DFT results

- FePd2Cu (space group P4/mmm, No. 123): r2SCAN volume per atom 14 Å³/atom
- Zn3V2O8 (zinc orthovanadate) (space group Cmce, No. 64), Au_Zn defect (site 2 of 2), substituted fraction x = 1/6: r2SCAN+D3(BJ)-ATM substitutional energy 4.8 eV
- Yb2Si2O7 (space group C2/m), N substituting for O (site 1 of 3), 4.76% N: r2SCAN lattice parameter a 6.802 Å, unit-cell parameter b 8.881 Å, cell length c 4.776 Å, average distance from the dopant site to its 2 nearest neighbors 1.685 Å, relative change in mean atomic volume 0.583 %
- MgCu2O3 (space group Pmmn): r2SCAN lattice parameter a 4.023 Å, unit-cell parameter b 9.345 Å, cell length c 3.177 Å; vs observed: a = 4, b = 9.35, c = 3.19 Å (diffraction, on the paper's own axes)
- Ag2In2GeO6 (space group C2/m, No. 12): r2SCAN lattice parameter a 5.431 Å, unit-cell parameter b 9.468 Å, cell length c 6.269 Å
- Ti2MoCo6Ni3 (space group R3m, No. 160): HSE06 N(E) within ~0.4 eV of E_F 0.464 states/eV per atom
- MgAu2Bi (110) surface (space group P4/mmm, No. 123), film thickness 9.7 Å: HSE06 workfunction 4.1 eV
- Y2Co4GaGe3 (space group C222): r2SCAN N(E) within ~0.4 eV of E_F 0.735 states/eV per atom
- SrFeN2 (010) surface (space group P2_1/c, No. 14), film thickness 15.3 Å: r2SCAN N(E) within ~0.2 eV of E_F 0.440 states/eV per atom
- ScNi2Ge3 (101) surface (space group I4/mmm, No. 139), film thickness 7.7 Å: PBEsol workfunction 4.7 eV
- BaCu2AgIn (space group I4mm, No. 107): r2SCAN ρ_calc 6.990 g/cm³, mean distance to the closest neighbouring atom 2.795 Å, lattice parameter a 4.817 Å, cell length c 9.973 Å, average distance between Ag and its 4 nearest neighbours 2.643 Å, average distance between Cu and its 4 nearest neighbours 2.636 Å
- KHO (010) surface (space group P2_1/c, No. 14), film thickness 3.9 Å: r2SCAN+rVV10 surface formation energy 0.3 J/m²
- NaBa3TaO6 (space group R-3c, No. 167), Sb_Ta defect, substituted fraction x = 1/4: HSE06 substitutional energy 5.2 eV
- SrPtO3 (space group Cmcm), (110) surface, 12.2 Å film: BEEF-vdW (remark: doubtful: it includes the strain energy of another functional's geometry) surface formation energy 1.3 J/m²
- PbSnSTe (space group Cm), (010) surface, 4.3 Å film: r2SCAN ionisation energy 4.9 eV
- WRh3 (100) surface (space group Pmmn, No. 59), film thickness 8.6 Å: HISS (remark: doubtful: it includes the strain energy of another functional's geometry) surface formation energy 2.9 J/m²
- Bi2Sb2Te3Se3, two-dimensional structure: PBEsol+D3 electron effective mass 0.11 m_e
- MgSc2Ni (space group P4/mmm, No. 123), neutral V_Sc defect, 32-site supercell: HSE06 N(E) within ~0.4 eV of E_F 0.523 states/eV per atom
- YAlCO (space group P63mc), N substituting for C, 1 in 8: HSE06 computed largest energy gap near the Fermi level 1.830 eV, computed energy gap between occupied and unoccupied states 0.000 eV
- YRuSi (space group P4/nmm, No. 129), neutral Ru_i defect, 24-atom supercell, elemental reference states: r2SCAN E_f 1.4 eV
- CsVCl6 (010) surface (space group C2/m, No. 12), film thickness 10.3 Å: HSE03 computed bandgap energy 1.7 eV
- Ti4CoGe3 (space group I4/mcm), (101) surface, 4.4 Å film: r2SCAN+rVV10 N(E) within ~0.2 eV of E_F 0.841 states/eV per atom
- MoRuGe4 (space group P2_1/m, No. 11): BEEF-vdW N(E) within ~0.4 eV of E_F 0.425 states/eV per atom
- HgZn2SSe2 (010) surface (space group Cm, No. 8), film thickness 8.0 Å: HSE06 ionisation energy 6.3 eV